r2SCAN meta-GGA run on Rh2Co4AlGa5 in I4/mmm finished: volume per atom = 12.3 Å^3/atom
r2SCAN+rVV10 run on monoclinic InAl6P4Sb3 in Cm (remark: doubtful) finished: hole effective mass mh* harmonically averaged over directions = 0.353 m₀
GGA-PBEsol run on orthorhombic Zr2RhP in Amm2 finished: volume per atom = 17.3 Å^3/atom
BEEF-vdW run on Ta2Ag in I4/mmm (remark: without LO-TO splitting) finished: top zone-centre optical mode = 172 cm⁻¹
DFT-LDA run on rhombohedral SrNiAuZn in R3m, in the unit cell of SrNiCuZn finished: calculated bandgap energy = 0.00 eV
r2SCAN+SOC run on Nb5Mo in P4/mmm finished: volume per atom = 17.6 Å^3/atom
GGA-PBEsol run on orthorhombic AuSnSb2 in Cmmm, pressure: 0.5 GPa finished: distance from gold to the furthest atom in its first coordination sphere = 2.935 Å, relative volume change = -0.658 %
r2SCAN meta-GGA run on triclinic MgSc2Se2Te2 in P1 (remark: doubtful) finished: hole effective mass mh* harmonically averaged over directions = 2.575 m₀
OFR2 run on cubic Zn2Si in Fm-3m, biaxial ε∥ = +2%, (001) plane finished: volume per atom = 16.5 Å^3/atom
r2SCAN meta-GGA run on orthorhombic ordered Ga0.8Al0.2P0.8As0.2 in Imm2, +1.6% (010) biaxial strain, out-of-plane dimension fixed finished: strain energy per atom = 6.765 meV/atom, avg. in-plane stress (+ = tension) = 3.148 GPa
DFT-LDA run on tetragonal TiSi (titanium monosilicide) in P4/mmm finished: calculated bandgap energy = 0.00 eV [experiment: TiSi (Pnma): band gap 0 eV (metallic, no gap)]
r2SCAN meta-GGA run on tetragonal Zr4NiGa in I422 finished: volume per atom = 19.3 Å^3/atom
BLYP run on hexagonal AgCu in P63/mmc finished: calculated bandgap energy = 0.00 eV
r2SCAN meta-GGA run on HgBeZnTe3 in P3m1 finished: electron effective mass m* = 0.10 m₀
r2SCAN meta-GGA run on alpha-titanium in P63/mmc, uniaxial strain ε = +1% along [11-20] finished: volume per atom = 17.4 Å^3/atom [experiment: unstrained Ti (P63/mmc): volume 17.64 Å³/atom (diffraction)]
EAM (force field) run on NiAu4Ag in P4/mmm, +3% shear strain between [100] and [001] finished: strain energy per atom = 2.276 meV/atom, shear stress = 1.522 GPa
HSE06 hybrid DFT run on monoclinic digallium trisulfide, uniaxial strain ε = -0.5% along [010] finished: unit-cell parameter a = 11.35 Å, b-axis length = 6.466 Å, unit-cell edge length c = 7.080 Å, crystal density = 3.519 g cm⁻³, average nearest-neighbor distance ⟨dNN⟩ = 2.249 Å, shortest Ga–neighbor distance in the first coordination shell = 2.203 Å [experiment: Ga2S3 (monoclinic ordered metal-deficient zinc blende, Cc): a = 11.117 Å (Cc setting, powder XRD, on the paper's own axes); unstrained Ga2S3 (Cc): density 3.75 g/cm³]
r2SCAN meta-GGA run on triclinic ordered Zn0.75Cd0.25S0.25Se0.5Te0.25 in P1, uniaxial strain ε = +1.6% along [001] finished: distance from zinc to the furthest atom in its first coordination sphere = 2.620 Å, strain averaged over the two transverse directions = -0.474 %
rVV10 run on monoclinic ordered In0.75Ga0.25Te0.25Se0.5S0.25 in Cm finished: formation energy = -0.44 eV atom⁻¹
GGA-PBEsol run on keutschite (AgCu2AsS4) finished: formation energy = -0.20 eV atom⁻¹
r2SCAN meta-GGA run on monoclinic AgCoS2 in C2/m finished: crystal density = 5.587 g cm⁻³, average nearest-neighbor distance ⟨dNN⟩ = 2.283 Å, unit-cell parameter a = 5.800 Å, b-axis length = 3.349 Å, unit-cell edge length c = 7.327 Å, β angle of the conventional unit cell = 105.3 °
PET-OMat-S+D3(BJ) (machine-learned potential) run on orthorhombic LaMoN3 in Pmc21 (remark: doubtful: it relaxed to a cell whose proportions differ from the given one's by over 8%) finished: min. optical phonon freq. at Γ (imag. as negative) = -122.6 cm⁻¹
GGA-PBEsol run on tetragonal TiNbCo6 in P4/mmm finished: magnetic moment = 0.63 μB/atom
GGA-PBEsol run on monoclinic CuNi5B6 in Cm finished: DOS within ~0.4 eV of EF = 0.268 states/eV per atom, polycrystalline shear modulus in the Voigt-Reuss-Hill approximation = 80.14 GPa, Young's modulus (Voigt–Reuss–Hill average) = 212.3 GPa, Poisson's ratio (Hill) = 0.325, polycrystalline P-wave velocity = 6.785 km/s, speed of sound (shear waves, polycrystal) = 3.456 km/s
HSE06 hybrid DFT run on Cr3Si-type V3Pt (remark: without LO-TO splitting) finished: top zone-centre optical mode = 278 cm⁻¹
DFT-LDA run on trigonal Cd5ZnS5Se in P3m1 finished: formation energy = -0.67 eV atom⁻¹
PET-OMAD-S+D3(BJ) (machine-learned potential) run on monoclinic GaBrI2 in C2/m, pressure: 3 GPa finished: volume per atom = 30.5 Å^3/atom
LAK run on tetragonal Mn8B3C in P422 finished: DOS within ~0.4 eV of EF = 1.013 states/eV per atom
GW (G₀W₀@r2SCAN) run on Zn5CdTe6 in P31m finished: calculated bandgap energy = 2.29 eV
r2SCAN meta-GGA run on tetragonal Ni5Ag in P4/mmm finished: unit-cell parameter a = 2.562 Å, unit-cell edge length c = 10.66 Å, crystal density = 9.529 g cm⁻³, average nearest-neighbor distance ⟨dNN⟩ = 2.453 Å
r2SCAN meta-GGA run on full-Heusler Co2FeAl, uniaxial strain ε = -1.2% along [001] finished: crystal density = 7.384 g cm⁻³, average nearest-neighbor distance ⟨dNN⟩ = 2.447 Å, shortest Al–neighbor distance in the first coordination shell = 2.447 Å, distance from aluminum to the furthest atom in its first coordination sphere = 2.447 Å, strain averaged over the two transverse directions = 0.416 %
HSE06 hybrid DFT run on trigonal GeH (germanium monohydride) in P-3m1 finished: calculated direct gap Eg,dir = 1.805 eV